[DFT-LDA] Li2PdIn (F-43m): volume per atom = 15 Å³ per atom
[r2SCAN+D4] Cs3AuO (P63/mmc): volume per atom = 37 Å³ per atom; vs experiment: volume = 37.49 Å³/atom (diffraction)
[PET-OMAD-S (machine-learned potential)] Zr2Ti2AsSb (I4mm): volume per atom = 19 Å³ per atom
[TM] MnAlTe (F-43m) (remark: not the ground state): volume per atom = 22 Å³ per atom
[r2SCAN meta-GGA] Ta2O5 (Cmmm), Cmmm starting structure: volume per atom = 14 Å³ per atom; vs experiment: Ta2O5 (Pmmm): volume = 12.73 Å³/atom (diffraction)
[r2SCAN meta-GGA] In2SnTe (I-42d): volume per atom = 37 Å³ per atom
[r2SCAN meta-GGA] CsAlSi (P63/mmc): volume per atom = 33 Å³ per atom
[revPBE0] Mg2SiGeO6 (C2/m): volume per atom = 9 Å³ per atom
[SevenNet-l3i5+D3(BJ) (machine-learned potential)] PN2F5 (P1), at 1.5 GPa (remark: doubtful: it relaxed to a cell whose proportions differ from the given one's by over 8%): volume per atom = 15 Å³ per atom
[SevenNet-0+D3(BJ) (machine-learned potential)] LiAgS (Cmme): volume per atom = 18 Å³ per atom
[SevenNet-l3i5 (machine-learned potential)] Au2Ag3 (R-3m): volume per atom = 18 Å³ per atom
[TM] ZrTi3Pd2 (Amm2): volume per atom = 17 Å³ per atom